DFT-r2SCAN run on SrScAs (I4/mmm) finished: lattice constant a = 4.425 Å, lattice constant c = 16.06 Å, density = 4.383 g/cm³, mean distance to the nearest neighbour = 3.030 Å, shortest distance between two atoms = 2.917 Å
DFT-r2SCAN run on Al1 Ga1 In1 Sb3 (No. 156), Si at the Al position (site 2 of 2), Si doping level: 12.5% finished: lattice constant a = 4.462 Å, lattice constant c = 21.72 Å, change in volume per atom = 0.302 %
r²SCAN+D3(BJ) run on Re2 S1 Te3 (No. 2) finished: lattice constant a = 6.900 Å, lattice constant b = 6.958 Å, lattice constant c = 7.086 Å
DFT-r2SCAN run on tungsten diarsenide (No. 12), Y at the W position, sublattice concentration 1/12 finished: lattice constant a = 9.176 Å, lattice constant b = 3.382 Å, lattice constant c = 7.749 Å, mean distance from the doped site to its 11 nearest neighbours = 2.926 Å, change in volume per atom = 2.570 %
r²SCAN+D3(BJ) run on Cl1 I2 Y2 (No. 12) finished: lattice constant a = 17.19 Å, lattice constant b = 4.002 Å, lattice constant c = 12.04 Å
DFT-r2SCAN run on Fe1 Pt1 Ti2 (No. 123), Zr at the Ti position, sublattice concentration 1/16 finished: lattice constant a = 2.881 Å, lattice constant c = 6.882 Å, mean distance from the doped site to its 13 nearest neighbours = 2.838 Å, change in volume per atom = 1.430 %
DFT-r2SCAN run on Hf5 Te4 (No. 87), Cl at the Te position, sublattice concentration 1/12 finished: lattice constant a = 10.73 Å, lattice constant c = 3.731 Å, mean distance from the doped site to its 6 nearest neighbours = 2.806 Å, change in volume per atom = -1.465 %
DFT-r2SCAN run on Ga2 Si1 V5 (No. 140), Al at the Ga position, Al doping level: 12.5% finished: lattice constant a = 6.315 Å, lattice constant c = 10.89 Å, mean distance from the doped site to its 9 nearest neighbours = 2.521 Å, change in volume per atom = 0.088 %
r²SCAN+rVV10 run on GeSc2Te4 (R3m), P substituting for Te (site 1 of 4), 6.25% P finished: lattice constant a = 4.058 Å, lattice constant c = 42.20 Å, mean distance from the doped site to its 3 nearest neighbours = 2.450 Å, change in volume per atom = -2.582 %
DFT-r2SCAN run on Hg1 O2 Rb2 (No. 139), Cd at the Hg position, sublattice concentration 1/9 finished: lattice constant a = 4.131 Å, lattice constant c = 14.27 Å, change in volume per atom = -0.006 %
DFT-PBEsol run on double perovskite Ca₂FeMoO₆ finished: lattice constant a = 5.350 Å, lattice constant b = 5.521 Å, lattice constant c = 9.308 Å, density = 4.830 g/cm³, mean distance to the nearest neighbour = 2.018 Å, β of the conventional cell = 124.9 ° [observed: b = 5.522 Å (295 K, powder diffraction, on the paper's own axes)]
DFT-r2SCAN run on AgGe2As3 (Cc) finished: lattice constant a = 7.024 Å, lattice constant b = 12.33 Å, lattice constant c = 6.961 Å
DFT-r2SCAN run on Ba2TiTaO6 (Fm-3m) finished: lattice constant a = 8.099 Å
DFT-r2SCAN run on Al1 Cu1 Ga2 Sr1 (No. 119), Si at the Ga position, sublattice concentration 1/10 finished: lattice constant a = 4.236 Å, lattice constant c = 10.90 Å, mean distance from the doped site to its 5 nearest neighbours = 2.503 Å, change in volume per atom = -0.761 %
DFT-r2SCAN run on Al2 Au1 Zr2 (No. 12), Ag at the Au position, sublattice concentration 1/6 finished: lattice constant a = 10.32 Å, lattice constant b = 4.204 Å, lattice constant c = 9.898 Å, mean distance from the doped site to its 4 nearest neighbours = 2.553 Å, change in volume per atom = 0.044 %
DFT-r2SCAN run on Cu2 Hg1 S1 Se3 Si1 (No. 8) finished: lattice constant a = 8.024 Å, lattice constant b = 8.052 Å, lattice constant c = 6.668 Å, β of the conventional cell = 126.5 °
DFT-r2SCAN run on Al1 Pt1 Zn2 (No. 194), Ge at the Al position, sublattice concentration 1/8 finished: lattice constant a = 4.224 Å, lattice constant c = 8.016 Å, mean distance from the doped site to its 3 nearest neighbours = 2.437 Å, change in volume per atom = 0.219 %
DFT-r2SCAN run on Ag1 C1 La2 Ru1 (No. 123) finished: lattice constant a = 5.357 Å, lattice constant c = 3.900 Å
DFT-r2SCAN run on CrAuF6 (R-3), Cd substituting for Cr, 1 in 4 finished: lattice constant a = 5.064 Å, lattice constant c = 14.25 Å, mean distance from the doped site to its 6 nearest neighbours = 2.210 Å, change in volume per atom = 5.377 %
DFT-PBEsol run on Zr5CoPb3 (P63/mcm) finished: lattice constant a = 8.702 Å, lattice constant c = 5.801 Å
DFT-HSE06 run on F4 K1 Mo1 Na1 O2 (No. 129) finished: lattice constant a = 6.017 Å, lattice constant c = 8.337 Å, density = 2.928 g/cm³, mean distance to the nearest neighbour = 2.016 Å, shortest distance between two atoms = 1.732 Å
DFT-r2SCAN run on YAuBi2 (P4/mmm), Sn substituting for Bi, 1 in 16 finished: lattice constant a = 4.851 Å, lattice constant c = 4.357 Å, mean distance from the doped site to its 12 nearest neighbours = 3.240 Å, change in volume per atom = -0.341 %
DFT-r2SCAN run on Cu2 Mg1 Zn4 (No. 139), In at the Mg position, sublattice concentration 1/4 finished: lattice constant a = 6.404 Å, lattice constant c = 4.902 Å, mean distance from the doped site to its 20 nearest neighbours = 3.155 Å, change in volume per atom = 1.141 %
DFT-r2SCAN run on NbMo3 (Immm) finished: lattice constant a = 3.185 Å, lattice constant b = 4.502 Å, lattice constant c = 18.02 Å, density = 9.787 g/cm³, mean distance to the nearest neighbour = 2.739 Å, mean distance from Mo to its 8 nearest neighbours = 2.756 Å